According to r2SCAN, CaReO3 (R-3c, No. 167) has a volume of 12 A^3/atom. At the r²SCAN+U level, Na2BaMn(PO4)2 (P-3m1, No. 164) shows a volume of 13 A^3/atom. At the PBE level, ordered NiSe0.5S0.5 (P-6m2, No. 187) shows a volume of 14 A^3/atom. At the HSE06+D3 level, Bi2Te2Se (R-3m, No. 166) shows a volume of 31 A^3/atom. At the r2SCAN level, La2Mn2FeGe5 (P4mm, No. 99) shows a volume of 20 A^3/atom. According to r2SCAN, Ti4Be3Si3 (P21/m, No. 11) has a volume of 13 A^3/atom. At the r²SCAN+U level, Li4Ba7Co4O17 (P-43m, No. 215) shows a volume of 17 A^3/atom. At the rev-vdW-DF2 level, ordered GeSe0.5S0.5 (Pmc21, No. 26) shows a volume of 23 A^3/atom. At the r2SCAN level, RbBaFe4P4 (P4/mmm) shows a volume of 20 A^3/atom. At the r2SCAN level, Lu7P3S6 (P-31m, No. 162) (no spin) shows a volume of 23 A^3/atom. At the r²SCAN+rVV10 level, MgBe2Se3 (Cc) shows a volume of 20 A^3/atom. According to r2SCAN, V2TcSi (F-43m) has a volume of 13 A^3/atom. According to r2SCAN, GdY2H5 (I-4m2, No. 119) has a volume of 13 A^3/atom. According to HSE06, La2Se2S (Pnma, No. 62) has a volume of 27 A^3/atom. At the r2SCAN level, ScMn6Ge6 (P6/mmm) shows a volume of 14 A^3/atom. Experiment gives it a volume of 14.33 Å³/atom (diffraction). At the r2SCAN level, La4N2Se3 (C2/c) shows a volume of 26 A^3/atom. According to r2SCAN, KMnO4 (potassium permanganate) (C2/c, No. 15) (no spin) has a volume of 15 A^3/atom. In the lab, KMnO4 (Pnma) shows a volume of 16.20 Å³/atom (diffraction). According to r²SCAN+U, CsFeF4 (P4/mmm, No. 123) has a volume of 17 A^3/atom. At the r2SCAN level, Rb2MnPdF6 (Fm-3m, No. 225) shows a volume of 15 A^3/atom. At the r2SCAN level, MnRhGe (P-62m, No. 189) shows a volume of 15 A^3/atom. Experimentally, MnRhGe (Ima2) has a volume of 14.71 Å³/atom (diffraction). According to r²SCAN+U, MnSbO2(OH) (Cc, No. 9) has a volume of 13 A^3/atom. According to r2SCAN, LuHfN (P4/nmm) has a volume of 17 A^3/atom. According to r²SCAN+rVV10, B2Se3 (Pnma) has a volume of 24 A^3/atom. According to r²SCAN+U, Mn3O4 (manganese(II,III) oxide) (R-3m, No. 166) has a volume of 12 A^3/atom. In the lab, Mn3O4 (I41/amd) shows a volume of 11.16 Å³/atom (diffraction).